At the DFT (r2SCAN) level, ScPdAs (F-43m) shows a lattice constant a of 6.096 Å, a density of 6.637 g/cm3 and a mean NN distance of 2.639 Å.
At the DFT (r2SCAN) level, monoclinic C2TaTi2 (No. 15) shows a lattice constant a of 5.322 Å, a lattice constant b of 9.255 Å, a lattice parameter c of 5.339 Å, a density of 8.015 g/cm3, a mean NN distance of 2.123 Å and an interaxial angle β in the conventional cell of 108.6 degrees.
According to DFT (r2SCAN), AgAlO2 (Pna21) (+4.5% uniaxial strain along [001]) has a lattice constant a of 5.331 Å, a lattice constant b of 6.822 Å, a lattice parameter c of 5.662 Å, a density of 5.382 g/cm3, a mean NN distance of 1.916 Å and a distance from oxygen to the closest atom in its first coordination shell of 1.764 Å. Experiment gives AgAlO2 (Pna21) a = 5.431, b = 6.98, c = 5.375 Å (diffraction, on the paper's own axes).
At the DFT-PBEsol level, tetragonal In3SbSe2 (No. 139) (+2.4% uniaxial strain along [110]) shows a lattice constant a of 4.220 Å, a lattice parameter c of 17.40 Å, a density of 6.693 g/cm3, a mean NN distance of 2.824 Å, a distance from indium to the closest atom in its first coordination shell of 2.767 Å and a maximum first-shell bond length around indium of 3.029 Å.
At the DFT (r2SCAN) level, trigonal La2O3Y (No. 164) (+1.2% biaxial strain in the (0001) plane) shows a lattice constant a of 3.556 Å, a lattice parameter c of 8.833 Å, a density of 7.117 g/cm3, a mean NN distance of 2.450 Å, a distance from oxygen to the closest atom in its first coordination shell of 2.361 Å and a maximum first-shell bond length around oxygen of 2.704 Å.
At the DFT (r2SCAN) level, Ga3PAs2 (Pmm2) shows a lattice constant a of 3.956 Å, a lattice constant b of 11.88 Å, a lattice parameter c of 5.588 Å, a density of 4.934 g/cm3 and a mean NN distance of 2.403 Å.
At the DFT (r2SCAN) level, monoclinic O4ScV (No. 13) (at 3 GPa) shows a lattice constant a of 4.734 Å, a lattice constant b of 5.182 Å, a lattice parameter c of 4.936 Å, a density of 4.421 g/cm3 and a mean NN distance of 1.820 Å. In experiments on O4ScV (I41/amd) at ambient pressure, the density is 3600 kg/m³.
According to r²SCAN+D3(BJ), γ-InSe (at 6 GPa) has a lattice constant a of 3.878 Å, a lattice parameter c of 23.72 Å, a density of 6.250 g/cm3, a mean NN distance of 2.589 Å, a distance from indium to the closest atom in its first coordination shell of 2.587 Å and a maximum first-shell bond length around indium of 2.705 Å. When InSe (rhombohedral, R3m) at ambient pressure is measured, a = 4 Å (X-ray diffraction) and the density is 5.53 g/cm³.
According to DFT (r2SCAN), trirutile-type Bi2MgO6 has a lattice constant a of 4.843 Å, a lattice parameter c of 9.761 Å, a density of 7.808 g/cm3, a mean NN distance of 2.087 Å, a distance from magnesium to the closest atom in its first coordination shell of 2.079 Å and a maximum first-shell bond length around magnesium of 2.086 Å. When Bi2MgO6 (P42/mnm) is measured, a = 4.826, c = 9.719 Å (trirutile, X-ray diffraction).
According to hybrid DFT (HSE06), trigonal AgH6Rb2Rh (No. 164) has a lattice constant a of 6.031 Å, a lattice parameter c of 5.343 Å, a density of 3.826 g/cm3 and a mean NN distance of 1.985 Å.
At the DFT (r2SCAN) level, δ′-NNb shows a lattice constant a of 2.970 Å, a lattice parameter c of 5.580 Å, a density of 8.331 g/cm3, a mean NN distance of 2.210 Å, a distance from nitrogen to the closest atom in its first coordination shell of 2.210 Å and a maximum first-shell bond length around nitrogen of 2.210 Å. Experimentally, it has a = 2.97, c = 5.55 Å (δ'). Experimentally, NNb (phase not stated) has a density of 8.4 g/cm³ (298 K).
At the hybrid DFT (HSE06) level, rhombohedral O8Rb2Se2Sr (No. 166) shows a lattice constant a of 5.816 Å, a lattice parameter c of 22.11 Å, a density of 4.187 g/cm3, a mean NN distance of 1.884 Å and a mean Rb–neighbor distance (10 nearest neighbors) of 3.043 Å.
At the hybrid DFT (HSE06) level, rhombohedral ordered In0.2Ga0.6Al0.2As (No. 160) shows a lattice constant a of 4.077 Å, a lattice parameter c of 50.07 Å, a density of 5.015 g/cm3 and a mean NN distance of 2.474 Å.
At the DFT (r2SCAN) level, rhombohedral Al5AsN2P2 (No. 160) (-1% uniaxial strain along [1-100]) shows a lattice constant a of 3.563 Å, a lattice parameter c of 44.70 Å, a density of 3.018 g/cm3, a mean NN distance of 2.110 Å, a distance from phosphorus to the closest atom in its first coordination shell of 2.269 Å and a maximum first-shell bond length around phosphorus of 2.343 Å.
At the HSE06+D3 level, MgI2 (R-3m) shows a lattice constant a of 4.153 Å, a lattice parameter c of 21.30 Å, a density of 4.354 g/cm3 and a mean NN distance of 2.915 Å. In the lab, MgI2 (hexagonal, P-3m1) shows a density of 4.43 g/cm³.
At the DFT (r2SCAN) level, CuScS2 (I-42d) shows a lattice constant a of 5.428 Å, a lattice parameter c of 11.33 Å, a density of 3.434 g/cm3, a mean NN distance of 2.354 Å, a distance from copper to the closest atom in its first coordination shell of 2.322 Å and a maximum first-shell bond length around copper of 2.322 Å.
At the DFT (r2SCAN) level, cubic PtSiTi (No. 216) shows a lattice constant a of 5.871 Å, a density of 8.898 g/cm3, a mean NN distance of 2.542 Å and a mean Si–neighbor distance (4 nearest neighbors) of 2.542 Å.
At the DFT (r2SCAN) level, trigonal Ga2InN3 (No. 156) shows a lattice constant a of 3.299 Å, a lattice parameter c of 8.150 Å, a density of 6.407 g/cm3, a mean NN distance of 1.972 Å, a distance from gallium to the closest atom in its first coordination shell of 1.921 Å and a maximum first-shell bond length around gallium of 2.003 Å.
At the DFT (r2SCAN) level, In3Al2As2Sb3 (Imm2) shows a lattice constant a of 4.388 Å, a lattice constant b of 4.406 Å, a lattice parameter c of 31.10 Å, a density of 5.046 g/cm3 and a mean NN distance of 2.655 Å.
At the DFT-PBEsol level, tetragonal Al3Fe2 (No. 139) shows a lattice constant a of 2.913 Å, a lattice parameter c of 14.24 Å, a density of 5.293 g/cm3, a mean NN distance of 2.427 Å and a mean Fe–neighbor distance (8 nearest neighbors) of 2.458 Å.
According to DFT (r2SCAN), trigonal BaGaOP (No. 156) has a lattice constant a of 4.028 Å, a lattice parameter c of 6.202 Å, a density of 4.841 g/cm3 and a mean NN distance of 2.182 Å.
According to DFT (r2SCAN), Ag2VPO6 (C2/m) (at 2 GPa) has a lattice constant a of 12.17 Å, a lattice constant b of 6.229 Å, a lattice parameter c of 6.275 Å, a density of 5.500 g/cm3, a mean NN distance of 1.708 Å and a distance from phosphorus to the closest atom in its first coordination shell of 1.525 Å. Experimentally, Ag2VPO6 (C2/m) has a = 12.431, b = 6.298, c = 6.3 Å (single crystal, single-crystal X-ray diffraction, on the paper's own axes).
According to DFT-PBEsol, rhombohedral BGa3P4 (No. 160) (at 20 GPa) has a lattice constant a of 3.487 Å, a lattice parameter c of 35.05 Å, a density of 4.640 g/cm3, a mean NN distance of 2.105 Å, a distance from gallium to the closest atom in its first coordination shell of 2.194 Å and a maximum first-shell bond length around gallium of 2.231 Å.
At the DFT-PBEsol level, trigonal CoFe2Ir6 (No. 162) (+4.5% biaxial strain in the (0001) plane) shows a lattice constant a of 4.833 Å, a lattice parameter c of 6.233 Å, a density of 17.44 g/cm3, a mean NN distance of 2.570 Å, a distance from iridium to the closest atom in its first coordination shell of 2.569 Å and a maximum first-shell bond length around iridium of 2.794 Å.